Simulation summary

Calculations on WS2 in P63/mmc (+2.4% biaxial strain in the (0001) plane) with PBE+D3(BJ) yield an average volume per atom of 18.1 Å³ per atom. In experiments on unstrained WS2 (P63/mmc), the volume is 17.68 Å³/atom (diffraction).
With r2SCAN meta-GGA, we obtain for PbSrTi₂O₆ in P4/mmm an average volume per atom of 12.1 Å³ per atom.
With r²SCAN+D3(BJ), we obtain for SnCl₄ in P2/c an average volume per atom of 26.6 Å³ per atom.
With rev-vdW-DF2, we obtain for ordered GeS₀.₂₅Se₀.₇₅ in Pm (-1.5% uniaxial strain along [010]) an average volume per atom of 22.8 Å³ per atom.
With DFT (PBE), we obtain for SbAgSn₂Al₂ in P6̄m2 an average volume per atom of 23.0 Å³ per atom.
Calculations on CuAu-ordered Ga₀.₅In₀.₅P (at 1.5 GPa) with r2SCAN meta-GGA yield an average volume per atom of 22.5 Å³ per atom.
Calculations on ZrGe₂SiO₈ in Cmmm (-1.6% biaxial strain in the (001) plane) with revPBE yield an average volume per atom of 10.2 Å³ per atom.
Calculations on ordered Ba₀.₅Ca₀.₅Si₂ in C222₁ (+1.5% biaxial strain in the (010) plane) with SevenNet-0 (machine-learned potential) yield an average volume per atom of 23.9 Å³ per atom.
Calculations on Ba₂Zr₂Ti₃O₁₂ in R3̄ with PET-OMat-S (machine-learned potential) yield an average volume per atom of 13.2 Å³ per atom.
Calculations on VNbC₂ in P6̄m2 with MACE-MPA-0 (machine-learned potential) yield an average volume per atom of 10.5 Å³ per atom.
Calculations on Ta₂O₅ in Cmmm (started as Cmmm) with DFT (PBEsol) yield an average volume per atom of 13.8 Å³ per atom. Experimentally, Ta2O5 (Pmmm) has a volume of 12.73 Å³/atom (diffraction).
With PBE+U, we obtain for BaCrF5 in P212121 an average volume per atom of 15.2 Å³ per atom.